PBEsol run on A15 Ta3Au [Pm-3n], -0.5% biaxial strain in the (001) plane (remark: without LO-TO splitting) finished: ω_max(Γ) = 207 cm^-1
PBEsol run on Ag2HgSiOTe3 [Cm] (remark: without LO-TO splitting) finished: ω_max(Γ) = 945 cm^-1
HSE12 run on Ag2CdSiSSe3 [Cm], (001)-plane biaxial strain: +2% (remark: without LO-TO splitting) finished: ω_max(Γ) = 479 cm^-1
PBE0 run on gadolinium arsenate [I4_1/amd] (remark: without LO-TO splitting) finished: ω_max(Γ) = 895 cm^-1; vs experiment: highest zone-centre phonon 887 cm⁻¹ (polarised Raman)
PBEsol run on NaBiTe2 [R-3m] (remark: without LO-TO splitting) finished: ω_max(Γ) = 142 cm^-1
PBEsol run on YPd3P [I4mm] (remark: without LO-TO splitting) finished: ω_max(Γ) = 416 cm^-1
PET-MAD-S 1.6+D3(BJ) (machine-learned potential) run on TlClBr2 [P1] (remark: without LO-TO splitting) finished: ω_max(Γ) = 221 cm^-1
PBE0-1/3 run on GaAlSSe2 [Cc], -3% biaxial strain in the (001) plane (remark: without LO-TO splitting) finished: ω_max(Γ) = 503 cm^-1
PET-OMAD-S (machine-learned potential) run on ordered InAs0.2Sb0.8 [I-4m2] (remark: without LO-TO splitting) finished: ω_max(Γ) = 195 cm^-1
PBEsol run on Ag2HgSnSTe3 [Cm], under 8 GPa (remark: without LO-TO splitting) finished: ω_max(Γ) = 337 cm^-1
optB88-vdW run on NiAs-type aluminum arsenide [P6_3/mmc], (0001)-plane biaxial strain: -2.4% (remark: without LO-TO splitting) finished: ω_max(Γ) = 309 cm^-1; vs experiment: unstrained AlAs (zinc blende, F-43m): highest zone-centre phonon 363 cm⁻¹ (Raman)
r2SCAN+D3(BJ) run on laitakarite (Bi4Se3) [R-3m] (remark: without LO-TO splitting) finished: ω_max(Γ) = 168 cm^-1
HISS+SOC run on Ta4Cr3 [P6/mmm] (remark: without LO-TO splitting) finished: ω_max(Γ) = 325 cm^-1
HSE06+D3 run on GaBrI2 [C2/m], at 1.5 GPa (remark: without LO-TO splitting) finished: ω_max(Γ) = 287 cm^-1
HSE06 run on CoAl7 [P2/m] (remark: without LO-TO splitting) finished: ω_max(Γ) = 417 cm^-1
vdW-DF2 run on Na3TaS2Se2 [Fmm2] (remark: without LO-TO splitting) finished: ω_max(Γ) = 410 cm^-1
SevenNet-l3i5 (machine-learned potential) run on ordered Ta0.5Nb0.5As0.5P0.5 [Pmm2] (remark: without LO-TO splitting) finished: ω_max(Γ) = 345 cm^-1
r²SCAN run on hexagonal La2O3 [P-3m1], +0.75% uniaxial strain along [1-100] (remark: without LO-TO splitting) finished: ω_max(Γ) = 441 cm^-1; vs experiment: unstrained La2O3 (P-3m1): highest zone-centre phonon 408 cm⁻¹ (single crystal, Raman spectroscopy)
HSE06 run on FePt2Hg [P4/mmm], in the FePt2Zn lattice (remark: without LO-TO splitting) finished: ω_max(Γ) = 292 cm^-1
PBEsol run on ordered CdS0.5Se0.5 [Pmc2_1] (remark: without LO-TO splitting) finished: ω_max(Γ) = 274 cm^-1
r²SCAN run on IrCuAl2 [P-6m2], in the NiCuAl2 lattice (remark: without LO-TO splitting) finished: ω_max(Γ) = 401 cm^-1
r²SCAN run on ordered Cs0.5Rb0.5I [P4/mmm] (remark: without LO-TO splitting) finished: ω_max(Γ) = 77 cm^-1
Stillinger-Weber (force field) run on ordered Cd0.25Zn0.75Se0.25Te0.75 [R3m] (remark: without LO-TO splitting) finished: ω_max(Γ) = 297 cm^-1
HSE06 run on TaPd2Cu [I4/mmm] (remark: without LO-TO splitting) finished: ω_max(Γ) = 223 cm^-1
GFN1-xTB (tight binding) run on CoSi [Pnma], -1.2% biaxial strain in the (001) plane (remark: doubtful: it relaxed to a cell whose proportions differ from the given one's by over 8%; without LO-TO splitting) finished: ω_max(Γ) = 423 cm^-1; vs experiment: unstrained CoSi (B20 cubic, P213): highest zone-centre phonon 423.4 cm⁻¹ (single crystal, 40 K, inelastic neutron scattering)
PBEsol run on indium nitride [F-43m], (001)-plane biaxial strain: +1.6%, cell clamped out of plane (remark: without LO-TO splitting) finished: ω_max(Γ) = 431 cm^-1; vs experiment: InN (F-43m): highest zone-centre phonon 457 cm⁻¹ (film, Raman scattering)
PBEsol run on Ba2SeTe [R-3m] (remark: without LO-TO splitting) finished: ω_max(Γ) = 120 cm^-1
PET-OMat-S (machine-learned potential) run on MgHg3SeTe3 [R3m], +0.8% biaxial strain in the (0001) plane (remark: without LO-TO splitting) finished: ω_max(Γ) = 246 cm^-1
HSE06 run on TiNi2 [Fd-3m], +0.8% uniaxial strain along [001] (remark: without LO-TO splitting) finished: ω_max(Γ) = 416 cm^-1
r²SCAN run on Hg4SnSe5 [I4/mmm] (remark: without LO-TO splitting) finished: ω_max(Γ) = 154 cm^-1
r²SCAN run on KCdSbCl6 [P312], -2% biaxial strain in the (0001) plane (remark: without LO-TO splitting) finished: ω_max(Γ) = 252 cm^-1
r²SCAN run on K3Ag3As2 [R-3m] (remark: without LO-TO splitting) finished: ω_max(Γ) = 237 cm^-1